Calculated properties

At the RPBE level, a 2D slab of BiSbS3 (remark: without LO-TO splitting) shows a highest optical phonon frequency at Γ of 263 cm^-1.
According to r²SCAN, Mo3NbTa (space group R3m) (+1.2% uniaxial strain along [1-100]) has a calculated Eg of 0.00 eV.
According to PBE, rutile SnO2 (space group P42/mnm) (+2% biaxial strain in the (001) plane) has a mean atomic volume of 13.0 A^3/atom. Experiment gives unstrained SnO2 (P42/mnm) a volume of 11.91 Å³/atom (diffraction).
At the LDA level, Co3NiSi4 (space group R3) (remark: doubtful: it includes the strain energy of another functional's geometry) shows a formation energy of -0.74 eV per atom.
According to r²SCAN, Sn4S5Se3 (space group R3m) has a lattice parameter a of 7.493 Å, a unit-cell edge length c of 18.53 Å, a D_calc of 4.823 g/cm3, a nearest-neighbor distance averaged over all atoms of 2.614 Å, a minimum first-shell coordination distance d_min of Sn of 2.581 Å and a longest center-to-vertex distance in the Sn coordination polyhedron of 2.710 Å.
According to PW91, NiCo2Pt (space group P3m1) (-2.4% uniaxial strain along [1-100]) has a mean atomic volume of 12.3 A^3/atom.
At the rev-vdW-DF2 level, W4SeTe7 (space group P3m1) (remark: doubtful) shows a conduction-band effective mass of 0.52 m_0.
According to SevenNet-0 (machine-learned potential), TiO2(B) (space group C2/m) has a mean atomic volume of 12.2 A^3/atom. Experiment gives TiO2 (P42/mnm) a volume of 10.41 Å³/atom (diffraction).
According to r²SCAN, In2GaP3 (space group P3m1) (on the lattice of In2GaAs3) has a B0 of 43 GPa.
At the PBE level, a 2D slab of GaInSe2 shows a conduction-band effective mass of 0.17 m_0.
According to PET-OMat-S+D3(BJ) (machine-learned potential), AgScBr4 (space group P2/m) has a B0 of 18 GPa.
According to HSE06@PBE, tantala (space group Cmmm) (-3.6% biaxial strain in the (001) plane, other dimensions held) has a calculated Eg of 4.02 eV. Experiment gives unstrained Ta2O5 (Amm2) a band gap of 4.0 eV (powder, diffuse reflectance).
At the PET-OMAD-S (machine-learned potential) level, zinc-blende gallium(III) phosphide (space group F-43m) (+1% biaxial strain in the (110) plane) shows an elastic strain energy of 2.092 meV atom⁻¹ and an average in-plane stress (tensile positive) of 1.635 GPa.
According to LDA, In3P2As (space group P3m1) (+1% biaxial strain in the (0001) plane) has a mean atomic volume of 25.9 A^3/atom.
According to MACE-MPA-0 (machine-learned potential), MgPb2Se2Te (space group Immm) has a formation energy of -0.66 eV per atom.
According to PBEsol, Fe3RuW2 (space group Ama2) has a longest center-to-vertex distance in the W coordination polyhedron of 2.925 Å.
At the PBE+D3(BJ) level, HfTeSe (space group P3m1) (on the lattice of PdTeSe) shows a DOS near EF (about ±0.2 eV) of 0.287 states/eV per atom and an average Fermi velocity of 4.908 10⁵ m/s.
According to PBEsol, rock-salt potassium fluoride (on the lattice of TlF) has a calculated min. direct gap of 5.582 eV. Experiment gives unstrained KF (Fm-3m) a band gap of 11.0 eV.
At the PBE level, Ga3Pd7 (space group C2/m) shows a mean atomic volume of 15.1 A^3/atom.
According to r2SCAN+rVV10, sodium titanium disulfide (space group R-3m) has a DOS near EF (about ±0.2 eV) of 0.597 states/eV per atom and an average Fermi velocity of 3.244 10⁵ m/s.
At the r²SCAN level, Ge2Ga2Te5 (space group P-3m1) (remark: doubtful: it includes the strain energy of another functional's geometry) shows a formation energy of -0.10 eV per atom.
At the optB88-vdW level, CdI2-type hafnium diselenide (+0.8% biaxial strain in the (0001) plane) shows a mean atomic volume of 25.7 A^3/atom.
At the PET-MAD-S 1.6 (machine-learned potential) level, BiNb6Sb (space group Pm-3) shows a mean atomic volume of 18.9 A^3/atom.
According to SevenNet-l3i5 (machine-learned potential), cubic CsO4Cl (+1.2% biaxial strain in the (111) plane) has an elastic strain energy of 0.287 meV atom⁻¹ and an average in-plane stress (tensile positive) of 0.170 GPa.
According to PBE, 4H-silicon carbide (space group P63mc) (remark: doubtful: it includes the strain energy of another functional's geometry) has an E − E(P3m1) of -0.07 meV atom⁻¹.
At the PBE level, potassium hexachlorotungstate(IV) (space group Fm-3m) (+0.5% biaxial strain in the (001) plane) shows a DOS near EF (about ±0.2 eV) of 1.246 states/eV per atom, an elastic strain energy of 0.050 meV atom⁻¹ and an average in-plane stress (tensile positive) of 0.087 GPa.
At the r²SCAN level, TaYSe2Te2 (space group P-6m2) (on the lattice of YVSe2Te2) shows a DOS near EF (about ±0.4 eV) of 0.682 states/eV per atom.
According to PET-OMat-S (machine-learned potential), CoW7 (space group Im-3m) has a lowest ω_opt(Γ) (< 0 if imaginary) of 88.37 cm^-1.
According to PET-OMat-S (machine-learned potential), SbVSe4 (space group P-6m2) (remark: doubtful: it includes the strain energy of another functional's geometry) has a formation energy of -0.24 eV per atom.
At the PET-OMat-S (machine-learned potential) level, CdMg3Se2Te2 (space group Pmmm) shows a shear modulus (VRH average) of 31.50 GPa, a Young's modulus (Voigt–Reuss–Hill average) of 78.20 GPa, a ν (Hill average) of 0.241, an aggregate compressional wave velocity VP of 4.276 km s⁻¹, a polycrystalline transverse sound velocity of 2.497 km s⁻¹ and a Debye temperature derived from elastic moduli of 283.5 K.
According to WC, WHfO4 (space group P4/mmm) has a DOS near EF (about ±0.2 eV) of 0.696 states/eV per atom.
According to rigid-ion Morse (force field), ilmenite zinc metastannate (+1% biaxial strain in the (0001) plane) (remark: without LO-TO splitting) has a highest optical phonon frequency at Γ of 745 cm^-1.